DFT results

Task: estimate the r2SCAN+rVV10 result for RbBe2PuCl8 in R-3, rhombohedral.
Answer: m*_DOS (electrons) 13 mₑ, effective conduction band density of states (300 K) 1.2e+21 cm⁻³, ΔE to next CB (same spin) 0.00 eV, spin splitting between the conduction band edges 1.65 eV, hole DOS mass mdh 17 mₑ and NV (300 K) 1.8e+21 cm⁻³

Task: estimate the r2SCAN+U result for MgNiSi2O6 in Pbca.
Answer: Bader partial charge averaged over Mg sites 1.77 e, Bader partial charge averaged over Ni sites 1.37 e, Bader partial charge averaged over Si sites 3.32 e and Bader partial charge averaged over O sites -1.63 e

Q: What does r2SCAN+rVV10 give for C18H17IO3 in P2_1, monoclinic?
A: The mh* (∥ b) is 1.5 mₑ and the c-axis hole mass mh,c is 31 mₑ.

Q: What does r2SCAN meta-GGA give for ScPt3Zn2 in P4/mmm, tetragonal?
A: The density of states at the Fermi level is 0.30 per eV per atom.

Q: What does r2SCAN+rVV10 give for C6H14N2O2Si in P-1, triclinic?
A: The cell volume per atom is 9.3 A^3/atom.
Experimentally, C6H14N2O2Si (P-1) has a volume of 10.12 Å³/atom (194 K, diffraction).

Task: estimate the r2SCAN+SOC result for Ba2Hg(BO3)2 in C2/m, monoclinic.
Answer: r²SCAN bandgap including SOC 1.89 eV

Task: estimate the r2SCAN+SOC result for TlInCr2O8 in P-3m1.
Answer: spin splitting of the valence band 0.00 meV, linear spin-splitting coefficient for holes 0.00 eV Å, conduction-band spin splitting 0.00 meV and conduction-band spin-splitting constant α 0.00 eV Å

Q: What does r2SCAN meta-GGA give for CaPdGaGe2 in I-4m2, tetragonal?
A: The cell volume per atom is 19.0 A^3/atom.

Q: What does r2SCAN+U+rVV10 give for MnSnI4 in C2/m, monoclinic?
A: The centroid of the occupied I 5p PDOS (E_VBM = 0) is -2.55 eV.

Q: What does r2SCAN meta-GGA give for Fe2PtAu in Pmmm, orthorhombic (remark: metallic, and in good metals electrons carry most of the heat)?
A: The Pugh's ratio B/G is 2.33, the vl is 4.41 km s⁻¹, the sound velocity vT (shear mode) is 2.30 km s⁻¹, the mean sound speed is 2.58 km s⁻¹, the ΘD is 315 K and the theoretical minimum κL is 0.85 W/(m K).

Task: estimate the HSE06 hybrid DFT result for LaMgAuTe3 in P2_1/m, monoclinic.
Answer: theoretical Eg^dir 0.55 eV, theoretical energy gap including spin-orbit interaction 0.36 eV and theoretical Eg^dir (with SOC) 0.45 eV

Task: estimate the r2SCAN meta-GGA result for Ba2Ga7Ge in P-4m2, tetragonal.
Answer: theoretical electronic band gap 0.00 eV

Q: What does r2SCAN meta-GGA give for Cs2PbZr3O8 in R3m, rhombohedral?
A: The ΔEf is -2.88 eV per atom.

Q: What does r2SCAN meta-GGA give for HfTaMnFe in F-43m, cubic?
A: The Hf 5d orbital occupancy per atom is 3.2, the barycentre of the filled part of the Hf 5d band referenced to the Fermi energy is -2.87 eV, the Ta 5d orbital occupancy per atom is 4.0, the barycentre of the filled part of the Ta 5d band referenced to the Fermi energy is -2.87 eV, the Mn 3d orbital occupancy per atom is 6.0 and the barycentre of the filled part of the Mn 3d band referenced to the Fermi energy is -1.80 eV.

Task: estimate the r2SCAN meta-GGA result for RbCa2NpO6 in R3, rhombohedral.
Answer: principal EFG component Vzz at the Rb site 6.21 ×10²¹ V/m², rubidium electric field gradient (EFG) asymmetry parameter 0.00, magnitude of e²qQ/h at the Rb site 20.0 MHz, highest zero-field quadrupole resonance frequency of the Rb nuclei 10.0 MHz, principal EFG component Vzz at the Np site 7.71 ×10²¹ V/m² and neptunium electric field gradient (EFG) asymmetry parameter 0.00

Task: estimate the r2SCAN+U result for NaAc4Co3O12 in Im-3, cubic.
Answer: plasma frequency 1.91 eV, square root of the mean-square Fermi velocity 4.57 ×10⁵ m/s, ρλ 69.3 ×10⁻¹⁶ Ω m² and charge-current spin polarization Pj 98 %

Task: estimate the r2SCAN meta-GGA result for Mg2RhAg in P4/mmm, tetragonal.
Answer: mean atoms-in-molecules (AIM) basin volume for Mg 5.6 Å^3, mean atoms-in-molecules (AIM) basin volume for Rh 27.4 Å^3 and mean atoms-in-molecules (AIM) basin volume for Ag 26.5 Å^3

Task: estimate the r2SCAN+rVV10 result for Zn3AsICl2 in Pm.
Answer: dNN(Zn–Cl) 2.29 Å, dNN(Zn–As) 2.34 Å and dNN(Zn–I) 2.72 Å

Q: What does r2SCAN+U+rVV10 shifted to the HSE06 gap give for NiS2O6 in R3, rhombohedral?
A: The refractive index extrapolated to infinite wavelength is 1.73, the high-frequency relative permittivity is 2.99, the refractive index at 589 nm is 1.75, the static electronic birefringence is 0.073, the double refraction for 589 nm light is 0.076 and the constringence is 52.

Task: estimate the r2SCAN meta-GGA result for ScMnAu4 in P4/mmm, tetragonal.
Answer: ΔEf -0.57 eV per atom

Q: What does r2SCAN meta-GGA give for Co3Ga2Ge2 in Immm, orthorhombic?
A: The colour parameter L* is 73, the CIELAB a* is 0.00, the CIE 1976 b* coordinate is 5 and the metric chroma C*ab is 5.

Q: What does r2SCAN+rVV10 give for CaYAuTe2Se in Cmcm, orthorhombic?
A: The Pugh's ratio B/G is 2.41, the vl is 3.44 km s⁻¹, the sound velocity vT (shear mode) is 1.78 km s⁻¹, the mean sound speed is 1.99 km s⁻¹, the ΘD is 198 K and the theoretical minimum κL is 0.43 W/(m K).

Q: What does r2SCAN meta-GGA give for MgHfNiIr in F-43m (remark: metallic, and in good metals electrons carry most of the heat)?
A: The Pugh's ratio B/G is 3.39, the vl is 4.37 km s⁻¹, the sound velocity vT (shear mode) is 2.01 km s⁻¹, the mean sound speed is 2.27 km s⁻¹, the ΘD is 271 K and the theoretical minimum κL is 0.75 W/(m K).

Task: estimate the r2SCAN+rVV10 result for Cs4Sn3Br10 in I4/mmm, tetragonal.
Answer: Cs 5p orbital occupancy per atom 6.0, centroid of the occupied Cs 5p PDOS (E_VBM = 0) -9.29 eV, Sn 5s orbital occupancy per atom 1.9, centroid of the occupied Sn 5s PDOS (E_VBM = 0) -6.28 eV, Sn 5p orbital occupancy per atom 1.6 and Br 4p orbital occupancy per atom 5.5

Task: estimate the r2SCAN meta-GGA result for WAlGe in F222, orthorhombic.
Answer: plasma frequency 3.34 eV, square root of the mean-square Fermi velocity 3.89 ×10⁵ m/s, ρλ 17.8 ×10⁻¹⁶ Ω m², minimum plasma frequency 3.10 eV, ħω_p (max) 3.54 eV and figure of merit ρλ along the optimal transport axis 16.0 ×10⁻¹⁶ Ω m²

Task: estimate the r2SCAN shifted to the HSE06 gap+SOC result for Ag3IrF6 in P2_1/c, monoclinic.
Answer: refractive index extrapolated to infinite wavelength 1.81, high-frequency relative permittivity 3.29, refractive index at 589 nm 1.83, static electronic birefringence 0.023, double refraction for 589 nm light 0.011 and E_onset (direct absorption, α = 1/μm) 1.78 eV

Q: What does r2SCAN meta-GGA give for Li3SrP2 in C2/m, monoclinic?
A: The E above hull is 11 meV/atom, the crystal binding energy relative to isolated atoms is 3.18 eV per atom and the ρ_calc is 2.58 g/cm3.

Task: estimate the r2SCAN meta-GGA result for Zr3Se4 in C2/m, monoclinic.
Answer: cell volume per atom 22.9 A^3/atom

Q: What does r2SCAN meta-GGA give for Pb4CdF10 in R-3m?
A: The dNN(Cd–F) is 2.23 Å and the dNN(Pb–F) is 2.48 Å.

Q: What does r2SCAN meta-GGA give for AgPbF4 in I4/mcm, tetragonal?
A: The mn* parallel to the (001) plane is 3.9 mₑ and the conduction-band effective mass along c is 2.0 mₑ.

Task: estimate the r2SCAN meta-GGA result for SrCuInS3 in P2_1/m, monoclinic.
Answer: shear modulus of elasticity 31.0 GPa, elastic modulus (E) 79.0 GPa, Poisson's ratio (μ) 0.27, ρ_calc 4.61 g/cm3, bulk modulus under hydrostatic loading 57.5 GPa and universal anisotropy index A^U 0.31

Q: What does r2SCAN meta-GGA give for Sc6ZnP2 in P-62m, hexagonal?
A: The ratio of absorption cross-section to particle volume for a small sphere suspended in water at wavelengths of 400 to 700 nm is 20 μm²/μm³ and the ratio of absorption cross-section to particle volume for a small sphere suspended in water at wavelengths of 700 to 1350 nm is 5.1 μm²/μm³.